Crystal	Space group	Case	Functional	Result	experiment
LaNiNb2O7I	P4/mmm	-	PBEsol+DMFT	max. long-lived d moment (PM state) 1.758 μB; maximum instantaneous local moment of a d shell 1.838 μB	-
HfFeCd4	F-43m	with the lattice vectors of HfFeZn4	DFT (PBEsol)	⟨dNN⟩ 2.577 Å; mean Cd-site bond distance (CN = 6) 2.441 Å	-
Sr2UNiO6	Fm-3m	-	HSE06 hybrid DFT	largest on-site spin moment 1.667 μB	-
BaPbCoGe2	I4mm	on the lattice of BaPbRhGe2	r2SCAN meta-GGA	⟨dNN⟩ 2.718 Å; mean Co-site bond distance (CN = 5) 2.522 Å	-
CuAu5In2	Pmm2	-2% biaxial strain parallel to (010)	r2SCAN meta-GGA	unit-cell parameter a 4.535 Å; lattice constant b 6.252 Å; lattice parameter c 5.021 Å; density 14.91 g/cm^3; ⟨dNN⟩ 2.828 Å; minimum distance from In to its nearest neighbors 2.828 Å	-
CrIrTe	Cmcm	at 4 gigapascals	HSE06+D3(BJ)	bulk elastic modulus 120 GPa	-
Ni4Sn3Sb	C2/m	-	SevenNet-l3i5 (machine-learned potential)	transverse elastic wave velocity in the polycrystal 1.995 km s⁻¹; Debye characteristic temperature from elastic data 258.1 K	-
Si7Ge2Sn5	R3m	at 2 gigapascals	SOGGA11	cell volume per atom 24.7 Å³ per atom	-
wurtzite zinc sulphide	-	-	CHGNet 0.3.0 (machine-learned potential)	lowest zone-centre optic mode frequency (negative when imaginary) 81.65 1/cm	-
Mg5TeSe4	Immm	+2% biaxial strain in the (100) plane, other dimensions held	r2SCAN meta-GGA	reciprocal of the direction-averaged inverse hole effective mass 0.448 m0; strain-induced change in total energy 7.830 meV/atom; avg. in-plane stress (+ = tension) 2.815 GPa	-
Ag5Li3	P4/mmm	at 9 gigapascals	MN15-L	DOS within ~0.2 eV of EF 0.315 states/eV per atom	-
cadmium tin arsenide (CdSnAs2)	Cm	-	HSE06 hybrid DFT	calculated bandgap 0.00 eV	CdSnAs2 (I-42d): band gap 0.26 eV